HSE06 predicts that hcp metallic silver (+2% biaxial strain in the (11-20) plane) has an electronic density of states near the Fermi level (within about 0.2 eV) of 0.254 states/eV per atom, a mean carrier speed at the Fermi energy of 14.66 10⁵ m/s, an energy difference ΔE with respect to the unstrained lattice of 4.237 meV per atom and an average in-plane stress (σ_xx + σ_yy)/2 (tensile > 0) of 1.976 GPa.
PBEsol gives nickel disilicide (Fm-3m) (+3.6% biaxial strain in the (111) plane, other dimensions held) an electronic density of states near the Fermi level (within about 0.2 eV) of 0.323 states/eV per atom, a mean carrier speed at the Fermi energy of 6.690 10⁵ m/s, an orientationally averaged unscreened plasma frequency of 5.741 eV, an unscreened plasma energy in the basal plane of 5.875 eV, a bare c-axis plasma frequency ω_p,c of 5.463 eV and a ρ_0λ averaged over transport directions of 12.04 10⁻¹⁶ Ω m². As measured, unstrained NiSi2 (Fm-3m) has a plasma energy of 4.6 eV.
HSE06 gives ZrNi2Si2 (I4/mmm) an electronic density of states near the Fermi level (within about 0.2 eV) of 0.371 states/eV per atom.
SCAN gives Cd4SnS5 (I4/mmm) (at 1 GPa) an electronic density of states near the Fermi level (within about 0.2 eV) of 0.085 states/eV per atom.
r2SCAN predicts that orthorhombic SrCuO2 has an electronic density of states near the Fermi level (within about 0.2 eV) of 0.168 states/eV per atom.
r2SCAN predicts that CdCo3Al2 (P4/mmm) has an electronic density of states near the Fermi level (within about 0.2 eV) of 0.392 states/eV per atom, an orientationally averaged unscreened plasma frequency of 3.853 eV, an unscreened plasma energy in the basal plane of 4.118 eV, a bare c-axis plasma frequency ω_p,c of 3.257 eV, a ρ_0λ averaged over transport directions of 15.26 10⁻¹⁶ Ω m² and a ρλ perpendicular to the c-axis of 13.08 10⁻¹⁶ Ω m².
optB88-vdW predicts that AgTe2S (Cm) has an electronic density of states near the Fermi level (within about 0.2 eV) of 0.367 states/eV per atom, a mean carrier speed at the Fermi energy of 4.681 10⁵ m/s, an orientationally averaged unscreened plasma frequency of 3.019 eV and a ρ_0λ averaged over transport directions of 29.23 10⁻¹⁶ Ω m².
r2SCAN predicts that In2Al2PBi3 (R3m) has an electronic density of states near the Fermi level (within about 0.2 eV) of 0.082 states/eV per atom.
PBEsol predicts that CuAl4Si (R-3m) has an electronic density of states near the Fermi level (within about 0.2 eV) of 0.307 states/eV per atom.
rMS-RPBEl predicts that β-wolfram (-2.4% biaxial strain in the (110) plane) has an electronic density of states near the Fermi level (within about 0.2 eV) of 0.315 states/eV per atom.
HSE06 predicts that LuTi2InC (P4/mmm) has an electronic density of states near the Fermi level (within about 0.2 eV) of 0.500 states/eV per atom, a shear modulus (VRH average) of 98.48 GPa, a Hill Young's modulus E_H of 236.8 GPa, an elastic modulus C11 of 286.2 GPa, an elastic modulus C12 of 88.40 GPa and an elastic modulus C13 of 41.11 GPa.
HSE06 gives Zr3TaN (Pm-3m) an electronic density of states near the Fermi level (within about 0.2 eV) of 0.471 states/eV per atom, a shear modulus (VRH average) of 97.64 GPa, a Hill Young's modulus E_H of 244.5 GPa, an elastic modulus C11 of 268.3 GPa, an elastic modulus C12 of 112.5 GPa and an elastic modulus C44 of 113.6 GPa.
HSE06 gives Ti2ZnGe3 (Amm2) (+1% biaxial strain in the (100) plane) an electronic density of states near the Fermi level (within about 0.2 eV) of 0.391 states/eV per atom, an energy difference ΔE with respect to the unstrained lattice of 2.065 meV per atom and an average in-plane stress (σ_xx + σ_yy)/2 (tensile > 0) of 2.053 GPa.
optB86b-vdW predicts that Rh2AuZn3 (Cmmm) has an electronic density of states near the Fermi level (within about 0.2 eV) of 0.210 states/eV per atom.
N12 gives Zn3Ag (Cmmm) an electronic density of states near the Fermi level (within about 0.2 eV) of 0.265 states/eV per atom and a mean carrier speed at the Fermi energy of 10.71 10⁵ m/s.
AM05 predicts that Pd3Al (P63/mmc) (on the lattice of Ag3Al) has an electronic density of states near the Fermi level (within about 0.2 eV) of 0.820 states/eV per atom.
rVV10 predicts that 1T-vanadium(IV) selenide (+1% uniaxial strain along [0001]) has an electronic density of states near the Fermi level (within about 0.2 eV) of 0.530 states/eV per atom, a mean carrier speed at the Fermi energy of 2.884 10⁵ m/s, a spin polarisation near the Fermi level of 4.63 %, a maximum spin magnetic moment on a single atom of 0.820 μ_B, an energy difference ΔE with respect to the unstrained lattice of 0.272 meV per atom and an axial stress under uniaxial loading (tensile positive) of 0.358 GPa.
HSEsol gives InBi (P4/nmm) (+0.75% shear strain between [100] and [001]) an electronic density of states near the Fermi level (within about 0.2 eV) of 0.203 states/eV per atom, a mean carrier speed at the Fermi energy of 7.443 10⁵ m/s, an energy difference ΔE with respect to the unstrained lattice of 0.173 meV per atom and a stress in shear of 0.253 GPa.
PBEsol gives LiRu2Si (Fm-3m) an electronic density of states near the Fermi level (within about 0.2 eV) of 0.953 states/eV per atom and a mean carrier speed at the Fermi energy of 5.298 10⁵ m/s.
PBEsol gives CSi7 (Cm) an electronic density of states near the Fermi level (within about 0.2 eV) of 0.068 states/eV per atom.
r²SCAN-L gives WRu2 (P6_3/mmc) an electronic density of states near the Fermi level (within about 0.2 eV) of 0.934 states/eV per atom.
r2SCAN gives BaPd2Ag4 (I4/mmm) an electronic density of states near the Fermi level (within about 0.2 eV) of 0.300 states/eV per atom.
PBEsol gives Pd (Fm-3m) an electronic density of states near the Fermi level (within about 0.2 eV) of 2.199 states/eV per atom, a mean carrier speed at the Fermi energy of 3.002 10⁵ m/s, a shear modulus (VRH average) of 54.05 GPa, a Hill Young's modulus E_H of 149.1 GPa, an elastic modulus C11 of 247.2 GPa and an elastic modulus C12 of 184.2 GPa. Experimentally, it has a shear modulus of 44 GPa (fcc), a Young's modulus of 112 GPa, a C11 of 226.2 GPa (280 K) and a C12 of 176 GPa (fcc, 298 K).
PBEsol gives Ga5PAsSb3 (R3m) (on the lattice of Al5PAsSb3) an electronic density of states near the Fermi level (within about 0.2 eV) of 0.039 states/eV per atom.